Calculated properties

Task: estimate the r²SCAN+D3(BJ) result for Na2O (Fm-3m) (remark: doubtful).
Answer: hole effective mass (harmonic mean over directions) 5.284 mₑ

Q: What does HSE06@PBE give for HfZrO4 (Pc) (-3% biaxial strain in the (001) plane)?
A: The computed minimum direct band gap is 6.047 eV.

Task: estimate the GW (G0W0@PBE) result for Al3PAs2 (Imm2) (+2% uniaxial strain along [010]).
Answer: computed minimum direct band gap 2.196 eV

Task: estimate the DFT-HSE06 result for a sheet of ScSbSeTe2.
Answer: computed minimum direct band gap 1.734 eV

Q: What does MACE-MPA-0+D3(BJ) (machine-learned potential) give for orthorhombic BaAg2SnSe4 (I222)?
A: The mean atomic volume is 27 Å³ per atom.
In the lab, BaAg2SnSe4 (I222) shows a volume of 27.81 Å³/atom (298 K, diffraction).

Q: What does DFT-HSE06 give for BaSr2Zr3O9 (P4/mmm) (on the lattice of BaSr2Ti3O9)?
A: The computed E_g is 5.1 eV.

Q: What does DFT-PBEsol give for orthorhombic HfZr2Nb2C2N3 (Imm2)?
A: The mean atomic volume is 11 Å³ per atom.

Q: What does AM05 give for YAH (YAlO3) (remark: doubtful: it includes the strain energy of another functional's geometry)?
A: The energy per atom referenced to the Pm-3m structure is -30.35 meV atom⁻¹.

Q: What does DFT-PBEsol give for Ca2Pb3Sn3 (P-4m2) (+1.5% biaxial strain in the (001) plane, other dimensions held) (remark: doubtful)?
A: The DOS within ~0.2 eV of E_F is 0.446 states/eV per atom.

Q: What does WC give for FeMnCdPb (P4mm) (at 6 GPa)?
A: The computed E_g is 0.0 eV.

Q: What does DFT-PBEsol give for tetragonal Ga2Te5 (I4/m) (remark: doubtful)?
A: The low-frequency dielectric constant is 25.

Q: What does rev-vdW-DF2 give for orthorhombic ordered Sn0.5Ge0.5Se (Pmn2_1) (under biaxial strain of +1.6% in the (010) plane)?
A: The average electron effective mass is 0.30 mₑ.

Task: estimate the DFT-PBE result for monoclinic TaNbO5 (Pm) (-0.75% uniaxial strain parallel to [001]).
Answer: total energy per atom referenced to zero strain 0.361 meV atom⁻¹ and σ_uniaxial (tensile > 0) -0.930 GPa

Task: estimate the DFT-r2SCAN result for InTaO4 (P-4m2) (remark: doubtful: it includes the strain energy of another functional's geometry).
Answer: ΔH_f -2.5 eV/atom

Task: estimate the DFT-PBE result for rhombohedral AgLi6BiO6 (R-3m).
Answer: minimum optical phonon frequency ω_min at the Γ point (imaginary modes negative) -59.13 cm⁻¹

Task: estimate the DFT (LDA) result for tetragonal KLaTi2O6 (P4/mmm) (ε_biax = +3% in the (100) plane, all other strains zero) (remark: doubtful).
Answer: hole effective mass (harmonic mean over directions) 1.181 mₑ

Task: estimate the SevenNet-l3i5 (machine-learned potential) result for cubic Mg2PtPd (Fm-3m) (+0.5% uniaxial strain parallel to [111]).
Answer: mean atomic volume 16 Å³ per atom

Q: What does WC give for trigonal ordered Sr0.5Ca0.5Cd2Sb2 (P-3m1) (ε_biax = +1% in the (0001) plane, all other strains zero) (remark: doubtful: it includes the strain energy of another functional's geometry)?
A: The total energy per atom referenced to zero strain is 2.083 meV atom⁻¹.

Q: What does PET-MAD-S 1.6+D3(BJ) (machine-learned potential) give for monoclinic ordered MoS0.25Se1.75 (Pm) (-2.4% uniaxial strain parallel to [100])?
A: The total energy per atom referenced to zero strain is 6.079 meV atom⁻¹ and the σ_uniaxial (tensile > 0) is -4.039 GPa.

Q: What does PET-OMAD-S (machine-learned potential) give for BaPt2S3 (P41212) (+0.8% biaxial strain in the (001) plane)?
A: The mean atomic volume is 24 Å³ per atom.
In the lab, unstrained BaPt2S3 (P41212) shows a volume of 23.55 Å³/atom (diffraction).

Task: estimate the DFT-PBE result for monoclinic ordered Sn0.5Ge0.5Se0.25Te0.75 (Cm) (-1% uniaxial strain parallel to [001]).
Answer: distance from Ge to its farthest first-shell neighbor 3.310 angstrom and mean ε_trans 0.204 %

Q: What does DFT-PBEsol give for trigonal ordered Sn0.5Si0.5C (P3m1) (ε_biax = -2.25% in the (0001) plane, all other strains zero) (remark: without LO-TO splitting)?
A: The highest Γ-point phonon frequency is 830 cm⁻¹.

Q: What does PET-OMAD-S+D3(BJ) (machine-learned potential) give for monoclinic ZrPtS4 (P2/m)?
A: The mean atomic volume is 18 Å³ per atom.

Task: estimate the GFN1-xTB (tight binding) result for tetragonal ordered InP0.5As0.5 (P-4m2) (under biaxial strain of -2% in the (100) plane).
Answer: minimum optical phonon frequency ω_min at the Γ point (imaginary modes negative) 19.76 cm⁻¹

Q: What does vdW-DF2 give for MgCdSe2 (P3m1)?
A: The mean atomic volume is 30 Å³ per atom.

Q: What does DFT-r2SCAN give for Ru4GeSi3 (P21) (at 10 GPa)?
A: The computed E_g is 0.2 eV.

Task: estimate the MACE-MPA-0 (machine-learned potential) result for a sheet of C (uniaxially strained in-plane by +1%, normal to a shortest lattice vector, remaining dimensions unchanged).
Answer: minimum optical phonon frequency ω_min at the Γ point (imaginary modes negative) 713.5 cm⁻¹

Task: estimate the SevenNet-0 (machine-learned potential) result for rhombohedral In6GaAs7 (R3m).
Answer: ΔH_f -0.2 eV/atom

Q: What does DFT-PBEsol give for tetragonal Cu2HfVO4 (P4/mmm) (same cell size and shape as Li2HfVO4)?
A: The DOS within ~0.2 eV of E_F is 0.323 states/eV per atom, the spin polarization around the Fermi energy is 41.78 % and the maximum local spin moment is 1.950 μB.

Q: What does DFT-PBEsol give for HgIn (R-3m)?
A: The minimum optical phonon frequency ω_min at the Γ point (imaginary modes negative) is 64.15 cm⁻¹.

Q: What does r²SCAN+rVV10 give for Pt3Zn3TlSn (Amm2)?
A: The DOS within ~0.2 eV of E_F is 0.263 states/eV per atom.

Task: estimate the DFT-r2SCAN result for monoclinic In6PAs4Sb (Pm).
Answer: ΔH_f -0.3 eV/atom